DFT results

At the PBE level, a (110) film of CdSe (about 8 Å thick) shows an EA of 4.92 eV. At the PBE level, a C_P center in Al2NP [#160] (substituted fraction x = 1/7) shows an energy of substitution of 0.57 eV. At the PET-MAD-S 1.6+D3(BJ) (machine-learned potential) level, ordered InTe0.5Se0.5 [#160] shows a B0 of 27 GPa. According to PET-OMat-S (machine-learned potential), a sheet of AuGaS2 [R3m] (1 layer) (remark: doubtful: it includes the strain energy of another functional's geometry) has an enthalpy of formation of -0.25 eV per atom. According to PBE, ordered Sc0.875In0.125N [#12] has an a of 10.62 angstrom, a b lattice parameter of 3.212 angstrom and a lattice parameter c of 11.12 angstrom. At the LDA level, a neutral Si-on-Ge antisite (site 2 of 4) in Ge2SiN4 [Pm] (28-atom cell, from the pure elements) (remark: doubtful: it includes the strain energy of another functional's geometry) shows a formation enthalpy of -2.92 eV. At the optB88-vdW level, Sn substituting for P in cristobalite-type BPO4 [I-4] (1 in 5) (remark: doubtful: it includes the strain energy of another functional's geometry) shows an energy of substitution of 5.65 eV. At the vdW-DF-cx level, tetragonal F2Pd(1 0 0) (12.0 Å slab) (remark: doubtful: it includes the strain energy of another functional's geometry) shows a surface energy per unit area of 0.66 J m-2. At the SevenNet-0 (machine-learned potential) level, N substituting for O in Cu2O [P42/nnm] (under +0.8% of biaxial strain in the (001) plane, 1 in 8) shows an energy of substitution of 2.27 eV. According to HSEsol, a sheet of Mo4Se5S3 has a computed energy band gap of 2.14 eV. According to PW91, a N_O center (site 3 of 4) in CuGaO8W2 [#3] (12.5% N doping) has a M_tot per cell of 1 Bohr magnetons and a largest atomic spin magnetic moment of 0.551 Bohr magnetons. At the PET-OMat-S (machine-learned potential) level, Sc2InAlN4 [R-3m] shows a lowest zone-center optical phonon frequency (negative if imaginary) of 109.4 cm⁻¹. At the PBE level, AlAsGaIn2Sb3 [#38] (remark: doubtful: it includes the strain energy of another functional's geometry) shows an enthalpy of formation of -0.14 eV per atom. According to PBE, As6GaIn5(0 1 0) [#8] (6.5 Å slab) has an EA of 4.29 eV. At the PBE level, a Bi_Ge center (3-fold site) in CGeSiSn [#160] (substituted fraction x = 1/8) shows an a of 3.794 angstrom, a lattice parameter c of 37.99 angstrom, a ⟨d⟩ from the doped site to its 3 NNs of 2.625 angstrom and a per-atom volume change ΔV/V0 of 3.690 %. Experiment gives BiNaS2 (alloy, Fm-3m) a band gap of 1.4 eV (nanostructure, optical absorption). According to PBEsol, BiNaS2 [#43] has a computed minimum vertical band gap of 0.890 eV. According to PBE, PbSiSn2 [#25] has a density of electronic states g(E) within roughly 0.4 eV on either side of the Fermi level of 0.172 states/eV per atom. Experiment gives CdO (Fm-3m) a mean surface energy of 0.5 J/m² (rough surface enthalpy from heat of dissolution of powder, heat of solution calorimetry). According to r²SCAN, wurtzite CdO(10-10) (12.6 Å slab) has a surface energy per unit area of 0.90 J m-2. According to r²SCAN, a N_O center (site 4 of 6) in NbO6SbTi [#2] (4.17% N doping) has a M_tot per cell of 1 Bohr magnetons and a largest atomic spin magnetic moment of 0.571 Bohr magnetons. Experiment gives bulk SrHfO3 (cubic perovskite, Pm-3m) a band gap of 6.1 eV. At the PBE level, the (100) surface of tetragonal SrHfO3 [I4/mcm] (8.7 Å film) (remark: doubtful) shows a computed energy band gap of 3.60 eV. According to rev-vdW-DF2, an ultrathin sheet of BiSbSnTe4 [#160] (2L) (remark: doubtful) has an ionisation energy of 4.96 eV. At the PBEsol level, N3Ta2W(10-10) [#189] (13.4 Å slab) shows a surface energy per unit area of 2.75 J m-2. At the LAK level, the (001) surface of SnGe2O6 [C2/c] (10.6 Å film) (remark: doubtful: it includes the strain energy of another functional's geometry) shows a surface energy per unit area of 1.60 J m-2. According to r²SCAN, the (0001) surface of beta-Si3N4 [P63/m] (7.3 Å film) has an ionisation energy of 6.02 eV. According to LDA, AgTi2(1 1 0) [#139] (12.1 Å slab) has an average distance from each atom to its closest neighbor of 2.731 angstrom, a film thickness (nucleus to nucleus) of 9.916 angstrom and a closest atom–atom distance of 2.675 angstrom. According to PBEsol, Ge2PdPt(0 1 0) [#31] (17.4 Å slab) has a work function of 4.72 eV. According to PBEsol, CHf [#139] (biaxially strained by +1% in the (001) plane) has an a of 3.289 angstrom and a lattice parameter c of 4.592 angstrom. According to r2SCAN+rVV10, a sheet of Hf3ZrS5Se3 [Pm] (2 layers) has an EA of 5.24 eV. At the PBEsol level, a Pt_Ni center in B2 MnNi [#221] (substituted fraction x = 1/16) shows a density of electronic states g(E) within roughly 0.4 eV on either side of the Fermi level of 0.801 states/eV per atom, a DOS spin polarization near EF of -40.00 %, a M_tot per cell of 68.88 Bohr magnetons and a largest atomic spin magnetic moment of 3.362 Bohr magnetons. According to PBE, a neutral V_In center (site 3 of 3) in AlIn5P6 [#115] (24-atom supercell, referenced to the pure elements) has a formation enthalpy of 4.20 eV. At the PBE level, C3HfTa2(10-10) [#164] (11.1 Å slab) shows a work function of 4.45 eV. According to r²SCAN, a neutral Ge vacancy (site 1 of 2) in a sheet of GeAsSe (24-atom cell, from the pure elements) has a formation enthalpy of 2.63 eV.